Simulation summary

Within PBEsol, the (0 0 1) surface of NiCo4 (space group Immm) (thickness t = 12.2 Å) is found to have a density of states within about 0.2 eV of the Fermi level of 1.192 states/eV per atom, a spin polarisation near the Fermi level of -76.19 % and a largest spin moment on one atom of 1.805 μB. Within r2SCAN, TbB2 (space group P6/mmm) is found to have a calculated band gap of 0.00 eV. Within HSE06, the (001) surface of Pd2Au2Ag3 (space group C2/m) (12.5 Å film) is found to have a calculated band gap of 0.00 eV. Within HSEsol, the (11-20) surface of CuCoRu2 (space group P-6m2) (thickness t = 5.2 Å) is found to have a calculated band gap of 0.00 eV. Within r2SCAN, a slab cut parallel to the (010) plane of InCuS2 (approximately 8 Å thick, indexed in the ordered unit cell, with Se on the outermost S sites) is found to have a calculated band gap of 1.05 eV. A Ta-for-Nb substitution in NbHf2Sb (space group P4/mmm) (1 in every 8 substituted) was studied in HSE06, where its density of states within about 0.4 eV of the Fermi level equals 0.497 states/eV per atom. InGaCu2Co2Ti2 (space group P-4m2) was studied in PET-OMat-S (machine-learned potential), where its volume equals 13.8 Å³ per atom. GaY2Si2 (space group P4/mbm) was studied in r2SCAN+rVV10, where its density of states within about 0.4 eV of the Fermi level equals 0.335 states/eV per atom. Within PBEsol, the (10-10) surface of beta-SrCN2 (thickness t = 5.7 Å) is found to have an electron affinity of 2.88 eV. Within r2SCAN, a neutral Ca-on-Ta antisite in Ca2LaTaN4 (space group Pmn21) (32-atom cell) is found to have a mean outward shift of the defect site's first shell of neighbours of 0.327 Å and a largest shift of a host atom of 0.392 Å. The (11-20) surface of ZnAgHf (space group P-6m2) (thickness t = 11.3 Å) was studied in HSE06, where its calculated band gap equals 0.00 eV. CoRb2O3 (space group Cmce) was studied in r2SCAN (remark: not the ground state), where its net moment equals 0.83 μB per atom. A neutral O interstitial in Au2CuIn2Sn (space group R3m) (24-atom cell) was studied in HSE06, where its density of states within about 0.4 eV of the Fermi level equals 0.298 states/eV per atom. The (1 0 0) surface of Ni5Co4 (space group I4/mmm) (thickness t = 7.4 Å) was studied in PBEsol, where its density of states within about 0.2 eV of the Fermi level equals 1.256 states/eV per atom, its spin polarisation near the Fermi level equals -73.83 % and its largest spin moment on one atom equals 1.911 μB. The (0001) surface of rhombohedral HoOF (thickness t = 6.3 Å) was studied in HSE06, where its ionization potential equals 7.28 eV. The (0 0 1) surface of AgHfSc (space group Pnma) (thickness t = 6.0 Å) was studied in WC, where its work function equals 3.78 eV. Within r2SCAN, Ga4V2Sc (space group I4/mmm) is found to have a lattice constant a of 6.448 Å and a lattice constant c of 5.150 Å. As measured, it has a = 6.432, c = 5.216 Å (experimental value quoted from Grin et al.). MgZrRhIn (space group F-43m) was studied in PET-MAD-S 1.6 (machine-learned potential), where its longitudinal speed of sound in a polycrystal equals 4.705 km/s, its transverse speed of sound in a polycrystal equals 2.283 km/s and its elastic Debye temperature equals 290.9 K. Within r2SCAN, the (11-20) surface of MoBaSbO6 (space group P312) (thickness t = 5.4 Å) is found to have a surface energy of 0.59 J/m². Fe2Pt5Ni3 (space group P4/mmm) was studied in HSE06, where its density of states within about 0.2 eV of the Fermi level equals 0.384 states/eV per atom, its spin polarisation near the Fermi level equals -44.71 % and its largest spin moment on one atom equals 3.499 μB. Within MACE-MPA-0 (machine-learned potential), a Ta-for-Hf substitution in HfZn2O4 (space group Pbam) (1 in every 4 substituted) is found to have a substitution energy of 2.03 eV. Within r2SCAN, the (11-20) surface of AlCrTi4C2 (space group P-6m2) (thickness t = 4.5 Å) (remark: doubtful: the cells may be in different spin or electronic states, so their differences needn't come from the stated change) is found to have a largest spin moment on one atom of 2.974 μB. Within HSE06, the (11-20) surface of HfLaSbO6 (space group P312) (thickness t = 10.8 Å) is found to have a calculated smallest direct gap of 4.508 eV. Within HSE06, the (10-10) surface of Mo2FeRbO8 (space group P-3) (thickness t = 14.8 Å) (remark: not the ground state) is found to have an ionization potential of 6.44 eV. Within r2SCAN, a neutral Si vacancy (next to 2 Mo, 5 Si and 3 Ta) in TaNb2Mo2Si10 (space group Fmmm) (45-atom cell) is found to have a mean outward shift of the defect site's first shell of neighbours of 0.014 Å and a largest shift of a host atom of 0.076 Å. AgPd3La2P4 (space group P-4m2) was studied in PET-MAD-S 1.6 (machine-learned potential), where its energy of formation equals -0.98 eV per atom. Ni substituting for Ru in VMnRuZn (space group F-43m) (1 in 8) was studied in PBEsol (remark: doubtful), where its density of states within about 0.4 eV of the Fermi level equals 0.728 states/eV per atom, its spin polarisation near the Fermi level equals -58.60 %, its net spin moment of the cell equals 13.41 μB and its largest spin moment on one atom equals 2.350 μB. Within PBEsol, GaLa5Se4 (space group I4/m) is found to have a calculated band gap of 0.00 eV. An O-for-F substitution in LiF (space group I4/mmm) (-1.6% equibiaxial strain parallel to (001), O doping level 25%) was studied in LDA, where its net spin moment of the cell equals 1 μB and its largest spin moment on one atom equals 0.487 μB. SnAuAg7 (space group Imm2) was studied in r2SCAN, where its bulk modulus equals 101 GPa. The (11-20) surface of TlO3Cl (space group R3m) (6.0 Å film) was studied in HSEsol (remark: doubtful: it includes the strain energy of another functional's geometry), where its surface energy equals 0.11 J/m². A neutral Mg vacancy in InZn2Rh4Mg (space group P4/mmm) (32-atom simulation cell, with respect to the elemental phases) was studied in PBEsol, where its defect formation energy equals 3.35 eV.